When V5S8 (No. 12) is calculated with r²SCAN, the thermal expansion at 300 K (a) is 8.4 ppm/K, the thermal expansion at 300 K (b) is 9.5 ppm/K and the thermal expansion at 300 K (c) is 11.3 ppm/K.
When beta-Ga2O3 is calculated with r²SCAN, the thermal expansion at 300 K (a) is 4.0 ppm/K, the thermal expansion at 300 K (b) is 6.2 ppm/K and the thermal expansion at 300 K (c) is 5.9 ppm/K. Measurements on it find a linear thermal expansion coefficient of 7 10⁻⁶/K and a linear thermal expansion coefficient of 3.15 10⁻⁶/K (along c, 300 to 700 K).
We ran r²SCAN+rVV10 on 1T-TiTe2 and found that its thermal expansion at 300 K (a) is 14.1 ppm/K, its thermal expansion at 300 K (b) is 14.1 ppm/K and its thermal expansion at 300 K (c) is 22.0 ppm/K.
When Sc2AsTe (P63/mmc) is calculated with r²SCAN, the thermal expansion at 300 K (a) is 11.6 ppm/K, the thermal expansion at 300 K (b) is 11.6 ppm/K and the thermal expansion at 300 K (c) is 10.5 ppm/K.
We ran r²SCAN+rVV10 on Ta2Se (No. 129) and found that its thermal expansion at 300 K (a) is 7.4 ppm/K, its thermal expansion at 300 K (b) is 7.4 ppm/K and its thermal expansion at 300 K (c) is 17.4 ppm/K.
When CdIn2SnAs4 (No. 121) is calculated with r²SCAN+rVV10, the thermal expansion at 300 K (a) is 5.0 ppm/K, the thermal expansion at 300 K (b) is 5.0 ppm/K and the thermal expansion at 300 K (c) is 4.8 ppm/K.
When SiO2 (C2221) is calculated with r²SCAN, the thermal expansion at 300 K (a) is 9.8 ppm/K, the thermal expansion at 300 K (b) is -2.2 ppm/K and the thermal expansion at 300 K (c) is -12.2 ppm/K. In experiments on SiO2 (quartz, P3121), the linear thermal expansion coefficient is 7.8 10⁻⁶/K (along c, 298 K). In experiments on SiO2 (α-quartz, P3121), the linear thermal expansion coefficient is 13.2 10⁻⁶/K (single crystal, in the basal plane).
We ran r²SCAN on monoclinic Dy2O3 and found that its thermal expansion at 300 K (a) is 6.4 ppm/K, its thermal expansion at 300 K (b) is 10.1 ppm/K and its thermal expansion at 300 K (c) is 7.5 ppm/K. Measurements on Dy2O3 (Ia-3) find a linear thermal expansion coefficient of 8.3 10⁻⁶/K (300 to 1113 K) and a linear thermal expansion coefficient of 7.74 10⁻⁶/K.
When β-SiB3 is calculated with r²SCAN, the thermal expansion at 300 K (a) is 5.5 ppm/K, the thermal expansion at 300 K (b) is 3.3 ppm/K and the thermal expansion at 300 K (c) is 2.1 ppm/K.
When 2H-NbSe2 (No. 194) is calculated with r²SCAN+rVV10, the thermal expansion at 300 K (a) is 6.6 ppm/K, the thermal expansion at 300 K (b) is 6.6 ppm/K and the thermal expansion at 300 K (c) is 12.0 ppm/K.
We ran r²SCAN on anticotunnite Mg2Si and found that its thermal expansion at 300 K (a) is 24.0 ppm/K, its thermal expansion at 300 K (b) is 16.8 ppm/K and its thermal expansion at 300 K (c) is 15.1 ppm/K. In experiments on Mg2Si (CaF2 type, Fm-3m), the linear thermal expansion coefficient is 14.8 10⁻⁶/K.
We ran r²SCAN+U on ZrWO4 (No. 141) and found that its thermal expansion at 300 K (a) is 7.9 ppm/K, its thermal expansion at 300 K (b) is 7.9 ppm/K and its thermal expansion at 300 K (c) is 7.7 ppm/K.
When NiAs-type AlAs is calculated with r²SCAN, the thermal expansion at 300 K (a) is 9.8 ppm/K, the thermal expansion at 300 K (b) is 9.8 ppm/K and the thermal expansion at 300 K (c) is 25.0 ppm/K. When AlAs (F-43m) is measured, the linear thermal expansion coefficient is 5.2 10⁻⁶/K (300 K).
We ran r²SCAN+rVV10 on Bi2OS2 (P4/nmm) and found that its thermal expansion at 300 K (a) is 16.0 ppm/K, its thermal expansion at 300 K (b) is 16.0 ppm/K and its thermal expansion at 300 K (c) is 13.1 ppm/K.
When ordered Mg0.5Zn0.5S (No. 115) is calculated with r²SCAN, the thermal expansion at 300 K (a) is 7.1 ppm/K, the thermal expansion at 300 K (b) is 7.1 ppm/K and the thermal expansion at 300 K (c) is 4.7 ppm/K.
When Ba(O2)3 (No. 15) is calculated with r²SCAN, the thermal expansion at 300 K (a) is 92.0 ppm/K, the thermal expansion at 300 K (b) is 48.0 ppm/K and the thermal expansion at 300 K (c) is 11.6 ppm/K.
When nevskite (BiSe) is calculated with r²SCAN+rVV10, the thermal expansion at 300 K (a) is 10.9 ppm/K, the thermal expansion at 300 K (b) is 10.9 ppm/K and the thermal expansion at 300 K (c) is 24.0 ppm/K.
When Hf2ON2 (I4/mmm) is calculated with r²SCAN, the thermal expansion at 300 K (a) is 2.8 ppm/K, the thermal expansion at 300 K (b) is 2.8 ppm/K and the thermal expansion at 300 K (c) is -2.9 ppm/K.
When BaAg2Sn2 (I4/mmm) is calculated with r²SCAN, the thermal expansion at 300 K (a) is 23.0 ppm/K, the thermal expansion at 300 K (b) is 23.0 ppm/K and the thermal expansion at 300 K (c) is 5.4 ppm/K.
When tetragonal Fe3B (No. 82) is calculated with r²SCAN, the thermal expansion at 300 K (a) is 10.1 ppm/K, the thermal expansion at 300 K (b) is 10.1 ppm/K and the thermal expansion at 300 K (c) is 10.0 ppm/K.
We ran r²SCAN on chalcopyrite BeSnP2 and found that its thermal expansion at 300 K (a) is 5.1 ppm/K, its thermal expansion at 300 K (b) is 5.1 ppm/K and its thermal expansion at 300 K (c) is 6.4 ppm/K.
When gray antimony (Sb) is calculated with r²SCAN+rVV10, the thermal expansion at 300 K (a) is 8.0 ppm/K, the thermal expansion at 300 K (b) is 8.0 ppm/K and the thermal expansion at 300 K (c) is 19.8 ppm/K. When it is measured, the linear thermal expansion coefficient is 8.2 10⁻⁶/K (trigonal, in the basal plane, 298 K) and the linear thermal expansion coefficient is 15.6 10⁻⁶/K (single crystal, along c, 288 to 298 K).
We ran r²SCAN on β-Ta2N and found that its thermal expansion at 300 K (a) is 5.2 ppm/K, its thermal expansion at 300 K (b) is 5.2 ppm/K and its thermal expansion at 300 K (c) is 4.8 ppm/K. In experiments on Ta2N (P63/mmc), the linear thermal expansion coefficient is 5.2 10⁻⁶/K (293 to 1273 K, bulk material) and the linear thermal expansion coefficient is 5.2 10⁻⁶/K (294 to 1270 K, approximate).
When Ir6Sn5B2 (No. 189) is calculated with r²SCAN, the thermal expansion at 300 K (a) is 11.2 ppm/K, the thermal expansion at 300 K (b) is 11.2 ppm/K and the thermal expansion at 300 K (c) is 3.8 ppm/K.
When Nb3Se4 (P63/m) is calculated with r²SCAN, the thermal expansion at 300 K (a) is 8.7 ppm/K, the thermal expansion at 300 K (b) is 8.7 ppm/K and the thermal expansion at 300 K (c) is 10.4 ppm/K.
We ran r²SCAN on Ba2PrSbO6 (No. 148) and found that its thermal expansion at 300 K (a) is 1.9 ppm/K, its thermal expansion at 300 K (b) is 1.9 ppm/K and its thermal expansion at 300 K (c) is 21.0 ppm/K.
We ran r²SCAN on La3MnAlS7 (P63) and found that its thermal expansion at 300 K (a) is 11.0 ppm/K, its thermal expansion at 300 K (b) is 11.0 ppm/K and its thermal expansion at 300 K (c) is 10.1 ppm/K.
We ran r²SCAN on M-GdTaO4 and found that its thermal expansion at 300 K (a) is 17.9 ppm/K, its thermal expansion at 300 K (b) is 10.6 ppm/K and its thermal expansion at 300 K (c) is 9.4 ppm/K.
We ran r²SCAN on Ti6C2N (No. 136) and found that its thermal expansion at 300 K (a) is 5.3 ppm/K, its thermal expansion at 300 K (b) is 5.3 ppm/K and its thermal expansion at 300 K (c) is 5.6 ppm/K.
When H-phase Ti2AlN is calculated with r²SCAN, the thermal expansion at 300 K (a) is 8.0 ppm/K, the thermal expansion at 300 K (b) is 8.0 ppm/K and the thermal expansion at 300 K (c) is 5.9 ppm/K. Measurements on it find a linear thermal expansion coefficient of 10.6 10⁻⁶/K (powder, in the basal plane, 298 to 1073 K, high-temperature X-ray diffraction) and a linear thermal expansion coefficient of 9.75 10⁻⁶/K (211 MAX phase, along c, high-temperature diffraction).
When Fe3GaGe2 (No. 191) is calculated with r²SCAN, the thermal expansion at 300 K (a) is 11.9 ppm/K, the thermal expansion at 300 K (b) is 11.9 ppm/K and the thermal expansion at 300 K (c) is 10.3 ppm/K.
We ran r²SCAN on low-BaSi2O5 and found that its thermal expansion at 300 K (a) is 11.9 ppm/K, its thermal expansion at 300 K (b) is 7.9 ppm/K and its thermal expansion at 300 K (c) is 16.2 ppm/K. In experiments on it, the linear thermal expansion coefficient is 14.1 10⁻⁶/K.